With rVV10, we obtain for CuC2N3 in Cmcm (+2% biaxial strain in the (001) plane) a volume per atom of 13.9 Å³ per atom.

Calculations on Rb$_2$SeCl$_6$ in No. 225 with r2SCAN meta-GGA yield a volume per atom of 28.4 Å³ per atom. As measured, it has a volume of 27.59 Å³/atom (diffraction).

With r2SCAN meta-GGA, we obtain for CoPtNi$_2$ in No. 22 a volume per atom of 12.0 Å³ per atom.

Calculations on TaIr$_2$Cu in No. 71 with GAM yield a volume per atom of 14.7 Å³ per atom.

With r2SCAN meta-GGA, we obtain for ordered SrS$_{0.5}$Se$_{0.5}$ in No. 123 (biaxially strained by -1.5% in the (110) plane) a volume per atom of 28.6 Å³ per atom.

Calculations on LaIrIn$_5$ in No. 123 with DFT-LDA yield a volume per atom of 22.7 Å³ per atom.

Calculations on BeCu$_2$SnTe$_4$ in No. 121 with r2SCAN+SOC yield a volume per atom of 27.1 Å³ per atom.

Calculations on FeRuB$_2$ in No. 44 with OFR2 yield a volume per atom of 9.3 Å³ per atom.